First-principles data

When a tin substitutional on gallium (Sn_Ga) in GaBSb₂ (space group R3m) (25% Sn doping) is calculated with PBEsol, the unit cell dimension a is 4.014 angstrom, the lattice parameter c is 20.43 angstrom, the average distance from the dopant site to its 4 nearest neighbors is 2.741 angstrom and the relative change in volume per atom is 3.300 %.
We ran r²SCAN on a silicon substitutional on gallium (Si_Ga) (12-fold site) in Ga₆Cu₄La (space group P6̄m2) (on 1 of 18 sublattice sites) and found that its unit cell dimension a is 7.038 angstrom, its lattice parameter c is 4.064 angstrom, its average distance from the dopant site to its 12 nearest neighbors is 2.823 angstrom and its relative change in volume per atom is -0.316 %.
We ran r²SCAN on HfSnK₂Se₄ (space group P2/m) and found that its unit cell dimension a is 7.374 angstrom, its unit-cell edge length b is 4.079 angstrom and its lattice parameter c is 7.822 angstrom.
We ran r²SCAN on Zn₃CaF₈ (space group Cm) and found that its unit cell dimension a is 12.44 angstrom, its unit-cell edge length b is 3.899 angstrom and its lattice parameter c is 6.498 angstrom.
When an antimony substitutional on sulfur (Sb_S) (site 1 of 3) in InCu₃BaS₄ (space group Ama2) (on 1 of 16 sublattice sites) is calculated with r²SCAN, the unit cell dimension a is 10.62 angstrom, the unit-cell edge length b is 10.94 angstrom, the lattice parameter c is 6.734 angstrom and the relative change in volume per atom is 3.008 %.
When an aluminum substitutional on tantalum (Al_Ta) (site 1 of 2) in 4Hb-TaS₂ (on 1 of 12 sublattice sites) is calculated with r²SCAN+D3(BJ), the unit cell dimension a is 3.356 angstrom, the lattice parameter c is 23.69 angstrom, the average distance from the dopant site to its 6 nearest neighbors is 2.387 angstrom and the relative change in volume per atom is 0.581 %.
When a gold substitutional on germanium (Au_Ge) in α-GeTe (space group R3m) (on 1 of 16 sublattice sites) is calculated with r²SCAN, the unit cell dimension a is 4.173 angstrom, the lattice parameter c is 11.10 angstrom, the average distance from the dopant site to its 6 nearest neighbors is 3.191 angstrom and the relative change in volume per atom is -0.630 %.
We ran r²SCAN on a ruthenium substitutional on yttrium (Ru_Y) in hexagonal delafossite CuYO₂ (on 1 of 8 sublattice sites) and found that its unit cell dimension a is 3.484 angstrom, its lattice parameter c is 11.32 angstrom, its average distance from the dopant site to its 6 nearest neighbors is 2.143 angstrom and its relative change in volume per atom is -2.827 %.
When a copper substitutional on silicon (Cu_Si) in wurtzite-derived BeSiN₂ (on 1 of 8 sublattice sites) is calculated with r²SCAN, the unit cell dimension a is 4.997 angstrom, the unit-cell edge length b is 5.763 angstrom, the lattice parameter c is 4.696 angstrom, the average distance from the dopant site to its 4 nearest neighbors is 1.896 angstrom and the relative change in volume per atom is 1.389 %.
When an iron substitutional on bismuth (Fe_Bi) (9-fold site) in Bi₃La₇N₂ (space group I4/mmm) (on 1 of 6 sublattice sites) is calculated with r²SCAN, the unit cell dimension a is 5.064 angstrom, the lattice parameter c is 26.89 angstrom, the average distance from the dopant site to its 9 nearest neighbors is 3.306 angstrom and the relative change in volume per atom is -0.896 %.
We ran HSE06 on Ag₆Sc₂As₄O₁₅N (space group Cm) and found that its unit cell dimension a is 16.53 angstrom, its unit-cell edge length b is 5.764 angstrom and its lattice parameter c is 9.164 angstrom.
We ran PBEsol on a gold substitutional on silver (Au_Ag) in AgCo₄Ta (space group F4̄3m) (on 1 of 4 sublattice sites) and found that its unit cell dimension a is 6.631 angstrom, its average distance from the dopant site to its 16 nearest neighbors is 2.779 angstrom and its relative change in volume per atom is 0.069 %.
When SiO2 (space group C2) is calculated with PBEsol, the unit cell dimension a is 7.626 angstrom, the unit-cell edge length b is 11.99 angstrom, the lattice parameter c is 4.932 angstrom and the β (conventional cell) is 113.8 °.
We ran PBEsol on Al₃Co₂Rh (space group P4/mmm) and found that its unit cell dimension a is 2.883 angstrom, its lattice parameter c is 8.597 angstrom, its D_calc is 7.014 g cm⁻³, its mean NN distance is 2.476 angstrom and its shortest interatomic distance d_min is 2.459 angstrom.
We ran r²SCAN on PtPd3P (space group C2/m) and found that its unit cell dimension a is 7.823 angstrom, its unit-cell edge length b is 7.843 angstrom and its lattice parameter c is 5.298 angstrom.
We ran r²SCAN on P substituting for Sb in famatinite Cu3SbS4 (space group I-42m) (1 in 4) and found that its unit cell dimension a is 5.326 angstrom, its lattice parameter c is 10.61 angstrom, its average distance from the dopant site to its 4 nearest neighbors is 2.119 angstrom and its relative change in volume per atom is -2.851 %.
When a platinum substitutional on nickel (Pt_Ni) in NiGe (space group P4/nmm) (on 1 of 16 sublattice sites) is calculated with r²SCAN, the unit cell dimension a is 3.312 angstrom, the lattice parameter c is 4.804 angstrom, the average distance from the dopant site to its 10 nearest neighbors is 2.649 angstrom and the relative change in volume per atom is 1.720 %.
When S substituting for N (site 3 of 3) in Ga3SiCN3 (space group Pm) (1 in 12) is calculated with r²SCAN, the unit cell dimension a is 5.217 angstrom, the unit-cell edge length b is 3.173 angstrom, the lattice parameter c is 5.558 angstrom, the average distance from the dopant site to its 4 nearest neighbors is 2.267 angstrom and the relative change in volume per atom is 4.263 %.
When ScYCS (space group R3m) is calculated with r²SCAN, the unit cell dimension a is 3.591 angstrom, the lattice parameter c is 18.40 angstrom, the D_calc is 4.312 g cm⁻³, the mean NN distance is 2.488 angstrom and the shortest interatomic distance d_min is 2.406 angstrom.
When an indium substitutional on mercury (In_Hg) (site 1 of 2) in ordered Cd₀.₂₅Hg₀.₇₅Te (space group Amm2) (on 1 of 12 sublattice sites) is calculated with r²SCAN, the unit cell dimension a is 4.704 angstrom, the unit-cell edge length b is 9.260 angstrom, the lattice parameter c is 13.16 angstrom, the average distance from the dopant site to its 4 nearest neighbors is 2.856 angstrom and the relative change in volume per atom is 1.032 %.
We ran PBEsol on Pd₃CaSi₂ (space group Imm2) and found that its unit cell dimension a is 7.149 angstrom, its unit-cell edge length b is 9.802 angstrom and its lattice parameter c is 5.635 angstrom.
When Ni substituting for Fe in Fe3Se4 (space group R-3) (1 in 12) is calculated with PBEsol, the unit cell dimension a is 9.050 angstrom, the lattice parameter c is 10.18 angstrom, the average distance from the dopant site to its 9 nearest neighbors is 2.516 angstrom and the relative change in volume per atom is 0.740 %.
When SnRh₆Cr (space group P4/mmm) is calculated with r²SCAN, the unit cell dimension a is 3.846 angstrom and the lattice parameter c is 7.711 angstrom.
When PbSe₂ (space group I4/mcm) is calculated with r²SCAN, the unit cell dimension a is 6.477 angstrom and the lattice parameter c is 7.805 angstrom. Experiment gives PbSe2 (I4/mcm) a = 6.427, c = 7.703 Å (powder X-ray diffraction).
When a fluorine substitutional on oxygen (F_O) (next to 2 Ir) in pyrochlore iridate Ir₂Y₂O₇ (on 1 of 28 sublattice sites) is calculated with r²SCAN, the unit cell dimension a is 10.17 angstrom, the average distance from the dopant site to its 2 nearest neighbors is 2.105 angstrom and the relative change in volume per atom is 0.461 %.
When CdMgSSe (space group P3m1) is calculated with HSE06, the unit cell dimension a is 4.198 angstrom, the lattice parameter c is 13.58 angstrom, the D_calc is 3.972 g cm⁻³, the mean NN distance is 2.533 angstrom and the shortest interatomic distance d_min is 2.451 angstrom.
When an aluminum substitutional on platinum (Al_Pt) in Ga₂Zn₂Pt₂Mg (space group R3̄m) (on 1 of 8 sublattice sites) is calculated with r²SCAN, the unit cell dimension a is 4.320 angstrom, the lattice parameter c is 20.92 angstrom, the average distance from the dopant site to its 11 nearest neighbors is 2.832 angstrom and the relative change in volume per atom is 1.381 %.
When PtSn₂Se₆ (space group C2/m) is calculated with r²SCAN+rVV10, the unit cell dimension a is 13.71 angstrom, the unit-cell edge length b is 3.794 angstrom, the lattice parameter c is 8.802 angstrom, the D_calc is 6.766 g cm⁻³, the mean NN distance is 2.598 angstrom and the β (conventional cell) is 103.6 °.
When Pd5ZnP (space group P4/mmm) is calculated with r²SCAN, the unit cell dimension a is 3.890 angstrom and the lattice parameter c is 6.809 angstrom.
When a silicon substitutional on arsenic (Si_As) (4-fold site) in Ni₄Ca₂PAs₃ (space group C222) (on 1 of 9 sublattice sites) is calculated with r²SCAN, the unit cell dimension a is 5.710 angstrom, the unit-cell edge length b is 5.720 angstrom, the lattice parameter c is 9.535 angstrom, the average distance from the dopant site to its 4 nearest neighbors is 2.254 angstrom and the relative change in volume per atom is -1.052 %.
We ran r²SCAN on Zr2Al2Si2C5 (space group R-3m) and found that its unit cell dimension a is 3.281 angstrom and its lattice parameter c is 40.60 angstrom.
We ran r²SCAN on an antimony substitutional on tellurium (Sb_Te) (next to 4 Cd) in Hg₂Cd₃Se₂Te₃ (space group Cm) (on 1 of 9 sublattice sites) and found that its unit cell dimension a is 7.807 angstrom, its unit-cell edge length b is 4.515 angstrom, its lattice parameter c is 18.75 angstrom, its average distance from the dopant site to its 4 nearest neighbors is 2.754 angstrom and its relative change in volume per atom is -0.358 %.